Computed values

Task: estimate the PET-MAD-S 1.6 (machine-learned potential) result for Al4AsGa4Sb7 (space group #160).
Answer: C44 25.32 GPa, highest zone-center phonon frequency of the computed cell 330.4 cm⁻¹, enthalpy of mixing ΔH_mix from the R3m end members GaAlSb2 and GaAlAs2 7.854 meV atom⁻¹, VRH Poisson's ratio 0.268, estimated Vickers hardness (empirical correlation) 4.331 GPa and isotropic aggregate V_P 4.336 km s⁻¹

In the lab, SnO2 (P42/mnm) shows a Poisson's ratio of 0.29 (single crystal, Voigt-Reuss-Hill average of ultrasonic elastic constants) and a Debye temperature of 570 K. In the lab, SnO2 (rutile, P42/mnm) shows a longitudinal speed of sound of 7.02 km/s and a transverse speed of sound of 3.84 km/s.
Q: What does DFT (PBE) give for tin dioxide (space group #152)?
A: The C44 is 7.86 GPa, the VRH Poisson's ratio is 0.311, the isotropic aggregate V_P is 2.334 km s⁻¹, the polycrystalline shear wave velocity is 1.221 km s⁻¹ and the Debye temperature Θ_D from the average sound velocity is 153.9 K.

Task: estimate the PET-OMat-S+D3(BJ) (machine-learned potential) result for Al2GaP3 (space group #156).
Answer: C44 42.88 GPa

Task: estimate the EAM (force field) result for CoPdNi (space group P3m1).
Answer: C44 49.08 GPa, VRH Poisson's ratio 0.344, isotropic aggregate V_P 4.873 km s⁻¹, polycrystalline shear wave velocity 2.377 km s⁻¹ and Debye temperature Θ_D from the average sound velocity 342.1 K

Q: What does Stillinger-Weber (force field) give for Hg2S5Zn3 (space group #160)?
A: The C44 is 22.39 GPa, the VRH Poisson's ratio is 0.355, the isotropic aggregate V_P is 4.618 km s⁻¹, the polycrystalline shear wave velocity is 2.192 km s⁻¹ and the Debye temperature Θ_D from the average sound velocity is 262.7 K.

Q: What does MACE-MPA-0 (machine-learned potential) give for C2SiTa (space group #186)?
A: The C44 is 38.23 GPa.

Q: What does EAM (force field) give for PdNi3 (space group P4/mmm)?
A: The C44 is 89.03 GPa and the VRH Poisson's ratio is 0.328.

Task: estimate the SevenNet-l3i5 (machine-learned potential) result for CoTe2Zn (space group #164).
Answer: C44 21.76 GPa, VRH Poisson's ratio 0.338, isotropic aggregate V_P 3.536 km s⁻¹, polycrystalline shear wave velocity 1.751 km s⁻¹ and Debye temperature Θ_D from the average sound velocity 215.1 K